With AM05, we obtain for a (100)-oriented chromium niobate surface in I-4m2 (5.8 Å thick film) (remark: doubtful: it includes the strain energy of another functional's geometry) a surface energy γ of 1.05 J m⁻².

Calculations on the (010) facet of titanium platinum silicide (TiPtSi2) in Pmc2_1 (4.7 Å thick film) with DFT-PBE yield a workfunction of 4.76 eV.

With DFT (LDA), we obtain for double perovskite Ba2MnMoO6 a DOS near E_F (about ±0.4 eV) of 0.257 states/eV per atom, a spin polarization ratio near the Fermi energy of 13.97 % and a highest spin magnetic moment among all atomic sites of 3.975 Bohr magnetons. In the lab, it shows an ordered moment of 4.04 μB (cubic rock-salt-ordered double perovskite, powder, for Mn, neutron diffraction).

Calculations on Hg_Ga in gallium aluminum oxide (GaAl3O6) in R3 (1 of 4 replaced) with PET-OMat-S+D3(BJ) (machine-learned potential) yield a substitutional energy of 6.20 eV.

Calculations on cadmium oxide in Fm-3m with DFT (LDA) yield a bulk modulus of 165 GPa. Experiment gives it a bulk modulus of 150 GPa (powder, high-pressure X-ray diffraction).

Calculations on the (001) facet of lithium cobalt arsenide (LiCoAs) in P4/nmm (12.3 Å thick film) with WC yield a workfunction of 2.91 eV.

Calculations on the (11-20) surface of Mg2SSe in R3m (4.1 Å film) with DFT-r2SCAN yield an IP of 6.79 eV.

With r2SCAN+D3(BJ), we obtain for neutral v_S in a sheet of tungsten molybdenum sulfide (WMo2S6) (supercell size: 36 atoms) a conduction band minimum below the vacuum level of 4.76 eV.

Calculations on neutral v_Cd in magnesium cadmium zinc oxide (Mg2CdZnO4) in P3m1 (supercell size: 32 atoms) with DFT-HSE06 yield a calculated largest gap near E_F of 1.488 eV, a calculated E_gap (HOMO-LUMO) of 0.585 eV, a M_tot per cell of 2 Bohr magnetons and a highest spin magnetic moment among all atomic sites of 0.548 Bohr magnetons.

With DFT-PBEsol, we obtain for a (11-20) film of BeZrB (about 8 Å thick (on the ordered crystal's own axes)) a lattice constant a of 3.455 Å, a lattice parameter b of 5.877 Å, an average nearest-neighbour interatomic distance of 2.082 Å and a thickness excluding van der Waals radii of 6.769 Å.

Calculations on a freestanding sheet of 2H epsilon-gallium selenide (layer count 2) with PBEsol+D3(BJ) yield a calculated band-gap energy of 1.34 eV. In the lab, GaSe (trilayer, P-6m2) shows a band gap of 2.3 eV (few layers, film, 3 layers, scanning tunnelling spectroscopy).

With DFT-PBEsol, we obtain for the Ir-Co compound IrCo5 in Cmmm a magnetic moment per atom of 1.32 μB/atom.

Calculations on Ga3Al2P4As in Imm2 with SevenNet-l3i5 (machine-learned potential) yield a Voigt–Reuss–Hill shear modulus of 38.89 GPa, a Young's modulus E in the Hill approximation of 99.52 GPa, a Poisson's ratio (Voigt–Reuss–Hill average) of 0.280, a theoretical Vickers hardness (H_v, empirical model) of 5.872 GPa, an isotropic aggregate V_P of 5.937 km s⁻¹ and a transverse wave speed c_T in a polycrystalline solid of 3.284 km s⁻¹.

Calculations on Al3GaSb2As2 in Cmm2 with DFT-PBE yield a calculated band-gap energy of 0.46 eV.

Calculations on the (001) facet of Ti-Ag compound Ti2Ag in I4/mmm (5.9 Å thick film) with EAM (force field) yield a surface energy γ of 1.64 J m⁻².

Calculations on Cd2SSe in P3m1 with PET-MAD-S 1.6 (machine-learned potential) yield a volume of 27.0 Å3/atom.